Simulation summary

According to r2SCAN, SrMgZnN2 [I4mm] has a volume of 16 Å³ per atom.
According to PET-OMat-S (machine-learned potential), orthorhombic Sc4CuRuAg4 [Cmmm] has a volume of 18 Å³ per atom.
At the mBEEF level, monoclinic Y2Ge2O7 [C2/m] shows a volume of 14 Å³ per atom. Experiment gives Y2Ge2O7 (P43212) a volume of 13.01 Å³/atom (295 K, diffraction).
At the r2SCAN-L level, hexagonal Mg3CdO4 [P-6m2] shows a volume of 12 Å³ per atom.
At the r2SCAN level, In6P2AsSb3 [P3m1] shows a volume of 31 Å³ per atom.
According to r2SCAN, wurtzite InP [P63mc] (-1.5% biaxial strain in the (10-10) plane) has a volume of 25 Å³ per atom. Measurements on unstrained InP (F-43m) find a volume of 25.41 Å³/atom (diffraction).
At the PBEsol+D3(BJ) level, orthorhombic KAuS [Cmcm] shows a volume of 24 Å³ per atom. In experiments on it, the volume is 26.89 Å³/atom (diffraction).
According to LDA, wurtzite BP [P63mc] (+2.25% biaxial strain in the (11-20) plane) has a volume of 12 Å³ per atom. When unstrained BP (F-43m) is measured, the volume is 11.68 Å³/atom (diffraction).
According to PBE0-1/3, trigonal AlB2P3 [P3m1] (pressure: 4 GPa) has a volume of 14 Å³ per atom.
According to PBEsol, orthorhombic KNa3C4N4 [Fmm2] has a volume of 17 Å³ per atom.
According to MACE-MPA-0 (machine-learned potential), Zn2SnSe4 [I-4] (at 3 GPa) has a volume of 25 Å³ per atom.
According to PBEsol, BaMgAsBr [P4/nmm] (-1% biaxial strain in the (110) plane) has a volume of 28 Å³ per atom.
At the rigid-ion Morse (force field) level, Mg5NiO6 [C2/m] shows a volume of 9 Å³ per atom.
According to LDA, hexagonal GeSe2 [P6_3mc] (under biaxial strain of -1.5% in the (0001) plane) (remark: doubtful: it relaxed to a cell whose proportions differ from the given one's by over 8%) has a volume of 21 Å³ per atom.
At the r2SCAN level, Si4CGe3 [Amm2] (at 12 GPa) shows a volume of 17 Å³ per atom.
At the PET-MAD-S 1.6 (machine-learned potential) level, rhombohedral NaNCO [R3m] (pressure: 7.5 GPa) shows a volume of 12 Å³ per atom. Measurements on NaNCO (R3m) at ambient pressure find a volume of 13.93 Å³/atom (diffraction).